Calculated properties

With r²SCAN, we obtain for the alpha-Zn2V2O7(11-1) surface a r2SCAN energy change on adsorption of H2 without dissociation of -0.09 eV.
Calculations on the TlHgCl3(112) surface (Pnma, orthorhombic) with r2SCAN+rVV10 yield a γ_surf of 0.27 J m-2.
Calculations on BaGa2Te2Se2 (Cccm, orthorhombic) with r2SCAN+rVV10 yield an elastic shear modulus of 17 GPa and a Young's modulus of 42 GPa.
With r²SCAN, we obtain for the NdMn2Si2(105) surface (I4/mmm, tetragonal) a γ_surf of 1.47 J m-2.
Calculations on SrIn2P2 (P63/mmc, hexagonal) with DD-r2SCANH with spin-orbit coupling yield a computed bandgap of 1.22 eV.
Calculations on the Zn4TeSe3(110) surface (P-43m, cubic) with r2SCAN+rVV10 yield an EA (semi-local DFT) of 4.11 eV and a semilocal ionisation potential IP = E_vac − EV of 5.72 eV.
Calculations on LuNiGa4 (Cmcm, orthorhombic) with r²SCAN yield a net magnetic moment μ of 0.00 μ_B/atom.
With HSE06, we obtain for a neutral O vacancy in HgMoO4 (I41/a) (O-rich) a formation energy of 2.93 eV.
Calculations on the Cu3TaTeS3(10-11) surface (R3m, rhombohedral) with HSE06, as a correction to r2SCAN yield an EA (HSE06) of 2.52 eV and a HSE06 ionisation potential (IP) for the lowest-energy facet of 5.02 eV.
Calculations on Cs2SiS3 (C2/m, monoclinic) with r2SCAN, averaged at 300 K, over all directions yield a ⟨mh*⟩ of 9.01 m₀.
With r2SCANh, we obtain for Sr24Ti7GeO40 (I-4m2) an E_f of -3.15 eV atom⁻¹.
Calculations on the point defect Li_i in NbIrGe (Pnma, orthorhombic) with r²SCAN yield a binding energy of a single interstitial Li atom of -2.75 eV, a voltage for inserting one lithium atom of -2.75 V, a partial atomic volume of a single added Li atom of 10.6 Å³ and a change in total cell magnetisation on addition of one lithium atom of 0.00 μB.
Calculations on the point defect B_i in IrGe (Pnma, orthorhombic) with r²SCAN yield a change in total cell magnetisation on addition of one boron atom of 0.00 μB.
Calculations on the (100) surface of Hg2ZnS3 (Cmc21) with r²SCAN (remark: on (100), nearest to Hg and S) yield a ΔE‡_diss from H2(g) (r²SCAN) of 1.143 eV, a dissociative chemisorption energy of H2 with fragments on neighbouring sites at the r²SCAN level of 0.28 eV and an energy of the H2 dissociation transition state with the r2SCAN functional of 1.14 eV.
Calculations on La4CoCu3 (Pmm2, orthorhombic) with r2SCAN+rVV10 yield a largest atom-resolved magnetic moment of 1.17 μB, a saturation magnetization of 0.02 T, a magnitude of the spin polarisation P at the Fermi energy of 3 % and an E(lowest non-FM order) − E(FM) of -9 meV per magnetic atom.
Experiment gives Ag2GeS3 (Cmc21) an optical gap of 2.04 eV (extrapolated as for an indirect gap, at an unstated temperature, by diffuse reflectance, on a polycrystalline sample). With DD-RSH-CAM with spin-orbit coupling, we obtain for Ag2GeS3 (P21/c, monoclinic) a computed bandgap of 2.54 eV.